First-principles data

disordered fcc Cu0.25Au0.75 alloy; r2SCAN; a 4.016 Å; Au-Au bond length (average) 2.883 Å; average Au-Cu bond length 2.785 Å; Cu-Cu bond length (average) 2.820 Å
SrHgPb (P63mc); r2SCAN; lattice constant a 5.051 Å; cell parameter along the c axis 8.290 Å [measured: a = 4.995, c = 8.172 Å (cell quoted from ICSD entry 602710)]
perovskite SrZrO3, (001) film at -2% biaxial strain, space group P21/m, pseudocubic axes a ≤ b; PBEsol (remark: not checked against measurements); lattice constant a 4.008 Å; b-axis length 4.008 Å; unit-cell edge length c 4.154 Å; volume per formula unit 66.71 Å³; average cation–anion–cation bond angle between linked octahedra 154.1 °; maximum deviation of the cell angles from 90° 0.4 °
180° ferroelectric domain wall lying in the (21-30) plane of wurtzite Al0.167Ga0.833N, an IDB* with a kink every 2½ cells, whose step moves those kinks, one random arrangement of 216 sites; r2SCAN+rVV10; single-domain lattice parameter a 3.164 Å; c-axis length of the single-domain crystal 5.145 Å
Heusler Pd2ScAl (Fm-3m); RPBE (remark: the lattice has imaginary phonons at 295 K in one or more functionals); lattice constant a 6.4423 Å
wurtzite AlN with O on 6.25% of the anion sites and compensating vacancies on 2.08% of the cation sites, (0001) film at -1% biaxial strain, Al47N45O3 cell; LDA (remark: not checked against measurements); a 3.058 Å; cell parameter c 4.963 Å
rocksalt AlN co-doped with 4.17% Be on the cation sublattice and 4.17% O on the anion sublattice, stress-free, one quasi-random Al46Be2N46O2 cell; r2SCAN+rVV10 (remark: not checked against measurements); a 4.027 Å
wurtzite GaN co-doped with Zn (16.7% of cation sites) and Si (16.7% of cation sites), (0001) film at 0% biaxial strain, one quasi-random Ga32Zn8Si8N48 cell; PBEsol (remark: not checked against measurements); a 3.153 Å; cell parameter c 5.138 Å
wurtzite AlN co-doped with Mg (4.17% of cation sites) and Ge (4.17% of cation sites), stress-free, one quasi-random Al44Mg2Ge2N48 cell; r2SCAN+rVV10 (remark: not checked against measurements); a 3.114 Å; cell parameter c 4.990 Å
perovskite-type SrTiO3 in which magnesium replaces 1 of the strontium atoms in 8 formula units, stress-free, space group Amm2, pseudocubic axes a ≤ b ≤ c; LDA (remark: not checked against measurements); lattice constant a 3.808 Å; b-axis length 3.875 Å; unit-cell edge length c 3.875 Å; volume per formula unit 57.19 Å³; average cation–anion–cation bond angle between linked octahedra 165.5 °; maximum deviation of the cell angles from 90° 0.7 °
Be-Hf co-doped h-BN-like AlN (16.7% Be, 16.7% Hf of cation sites), constrained to be planar, stress-free, one quasi-random Al32Be8Hf8N48 cell; r2SCAN+rVV10 (remark: not checked against measurements); a 3.306 Å; cell parameter c 4.319 Å
rutile-phase TiO2, (001) film strained 25% of the way to the lattice of SnO2, space group P42/mnm, the ideal rutile cell's axes a ≤ b; LDA (remark: not checked against measurements); lattice constant a 4.595 Å; b-axis length 4.595 Å; unit-cell edge length c 2.902 Å; volume per formula unit 30.63 Å³
Al0.67Sc0.33N constrained to the flat-layered hexagonal structure and containing 6.25% Ca on a cation basis plus compensating V_N on 2.08% of the N sublattice, stress-free, one quasi-random Al29Sc16Ca3N47 cell; PBEsol (remark: not checked against measurements); a 3.491 Å; cell parameter c 4.293 Å
rutile-phase TiO2, (101) film clamped to the lattice of RuO2, space group P21/c, the ideal rutile cell's axes; PBEsol (remark: not checked against measurements); lattice constant a 4.614 Å; b-axis length 4.466 Å; unit-cell edge length c 2.951 Å; volume per formula unit 30.41 Å³; maximum deviation of the cell angles from 90° 1.0 °
SrTiO3–BaZrO3 perovskite superlattice with (110) orientation, 3 and 1 cation planes in turn, stress-free, space group Pmc21, pseudocubic axes a ≤ b; PBEsol (remark: not checked against measurements; its symmetry isn't settled); lattice constant a 3.953 Å; b-axis length 3.953 Å; unit-cell edge length c 4.030 Å; volume per formula unit 62.97 Å³; average cation–anion–cation bond angle between linked octahedra 169.8 °; maximum deviation of the cell angles from 90° 0.2 °
anatase TiO2 co-doped with 1 Al on Ti and 1 F on O sites per 8 formula units, lowest arrangement found, stress-free, space group Cm, the ideal anatase cell's axes a ≤ b; LDA (remark: not checked against measurements); lattice constant a 3.727 Å; b-axis length 3.733 Å; unit-cell edge length c 9.432 Å; volume per formula unit 32.80 Å³; maximum deviation of the cell angles from 90° 0.1 °
polar orthorhombic (Pca21) ZrO2 with La on 6.25% of the cation sites and Mo on 3.12% of the cation sites, stress-free, one quasi-random Zr29La2MoO64 cell; LDA (remark: not checked against measurements); a 5.238 Å; b-axis lattice constant 5.056 Å; cell parameter c 5.067 Å
zinc blende GaN with Ca on 4.17% of the cation sites and Ti on 4.17% of the cation sites, stress-free, one quasi-random Ga44Ca2Ti2N48 cell; LDA (remark: not checked against measurements); a 4.489 Å
wurtzite AlN with Zn on 8.33% of the cation sites and O on 8.33% of the anion sites, stress-free, one quasi-random Al44Zn4N44O4 cell; r2SCAN+rVV10 (remark: not checked against measurements); a 3.112 Å; cell parameter c 4.991 Å
Hf0.5Zr0.5O2:Ce (Pca2₁, Ce on 12.5% of cation sites), (001) film at 0% biaxial strain, one quasi-random Hf14Zr14Ce4O64 cell; PBEsol (remark: not checked against measurements); a 5.277 Å; b-axis lattice constant 5.087 Å; cell parameter c 5.116 Å
ZB AlN containing 66.7% gallium (cation basis), stress-free, one quasi-random Ga32Al16N48 cell; LDA; a 4.418 Å
hexagonal Zr5CdPb3 intermetallic (P63/mcm, #193); r2SCAN; lattice constant a 8.874 Å; cell parameter along the c axis 6.002 Å
layered hexagonal phase of Al0.75Sc0.25N with an yttrium cation fraction of 4.17%, constrained to stay flat, stress-free, one quasi-random Al34Sc12Y2N48 cell; r2SCAN (remark: not checked against measurements); a 3.425 Å; cell parameter c 4.315 Å
rock salt AlN with Mg on 12.5% of the cation sites and Si on 12.5% of the cation sites, stress-free, one quasi-random Al36Mg6Si6N48 cell; PBEsol (remark: not checked against measurements); a 4.055 Å